crystal	symmetry	case	method	remark	computed electronic band gap [eV]	measured
Ba2AgSbO6	#87	+2.4% [001] uniaxial strain, lateral dimensions fixed	BLYP+D3(BJ)	-	0.91	-
Y4SiGeTe2	#74	Imma-type order, 46% pairs of dissimilar atoms	HSE06 hybrid DFT	-	0.00	-
Cd3ZnS3Te	P3m1	at 4 GPa	HSE06 hybrid DFT	-	0.69	-
Zn5CdGeO8	Immm	on the lattice of Zn5CdSnO8	HSE06 hybrid DFT	-	2.18	-
SiBiTe3	R-3	-	B1WC	-	1.44	band gap = 0.25 eV (infrared absorption edge)
W3Ta7	C2/m	on the lattice of Nb3Ta7	r2SCAN meta-GGA	-	0.00	-
TaRu3	#139	-	M06-SX	-	0.00	-
SnSiC2	#25	-	DFT (PBEsol)	-	0.00	-
Li2HgSiSSe3	#8	-	optB88-vdW+U	-	1.28	-
Ga4Se3S	P63mc	at 6 GPa	SOGGA11-X	-	3.15	-
Ti3Co2RuSi3	#8	-	r2SCAN meta-GGA	-	0.00	-
CoPd2	#62	-	optB88-vdW	-	0.00	-
BaIrPtSe6	#149	-	optB88-vdW	-	0.00	-
MgZnS2	R3m	-	GW (G₀W₀@HSE06)	-	4.31	-
Ti2MoGe2	P4/mbm	-	HSE06 hybrid DFT	-	0.00	-
CSi5	#155	under biaxial strain of -0.5% in the (0001) plane	r2SCAN meta-GGA	-	0.50	-
YBiO4	I41/amd	-	PBEsol0	-	3.10	-
LuNb2Al4	#139	-	PBEsol+DMFT	-	0.00	-
LiPAsN	#24	-	HSE06 hybrid DFT	-	1.34	-
Pb2Mg2SSe3	#99	6 GPa	HSE06 hybrid DFT	-	1.32	-
KRb3Li4Te4	#107	under biaxial strain of -1% in the (001) plane	N12	-	2.12	-
ZrTeS2	#6	-	HSE06+D3(BJ)	doubtful	0.45	-
Ba2Zn2PSbO	#8	-	HSE06 hybrid DFT	-	1.07	-
CaCuAuSn2	#2	-	HSE06 hybrid DFT	-	0.00	-